{"formula": "Cd5Se4Te", "sg": "I4/mmm, No. 139", "xc": "TPSS", "volume [Å³/atom]": 24.4}
{"formula": "BaLaTi2N5", "sg": "P4/mmm, No. 123", "case": "+1.5% uniaxial strain along [001]", "xc": "LAK", "volume [Å³/atom]": 14.9}
{"formula": "RuRh8", "sg": "I4/mmm, No. 139", "case": "-1% biaxial strain in the (001) plane", "xc": "DFT-r2SCAN", "volume [Å³/atom]": 13.6}
{"formula": "Ge5S2SeTe2", "sg": "C2/m, No. 12", "xc": "DFT-r2SCAN", "volume [Å³/atom]": 22.9}
{"formula": "Al4B3P7", "sg": "Imm2, No. 44", "xc": "DFT-PBEsol", "volume [Å³/atom]": 16.2}
{"formula": "C2P2O6S2", "sg": "C2/c", "case": "at 6 GPa", "xc": "HSE06+D3(BJ)", "volume [Å³/atom]": 12.4}
{"formula": "SmCo3B2", "sg": "P6/mmm, No. 191", "xc": "OFR2", "remark": "doubtful", "volume [Å³/atom]": 10.7, "experiment": "volume 11.29 Å³/atom (diffraction)"}
{"formula": "HfTaWN3", "sg": "P3m1, No. 156", "xc": "WC", "volume [Å³/atom]": 10.7}
{"formula": "ScZr4TiSi4", "sg": "P4/m, No. 83", "xc": "PET-OMat-S (machine-learned potential)", "volume [Å³/atom]": 18.3}
{"formula": "FePd8Cu2", "sg": "C2/m", "xc": "MACE-MPA-0 (machine-learned potential)", "volume [Å³/atom]": 14.6}
{"formula": "Cd2CuC10N4O8H14Cl4", "sg": "P-1, No. 2", "xc": "PBEsol+U", "volume [Å³/atom]": 12.1, "experiment": "volume 12.39 Å³/atom (190 K, diffraction)"}
{"formula": "InGa6Sb4As3", "sg": "R3m", "xc": "DFT-r2SCAN", "volume [Å³/atom]": 27.1}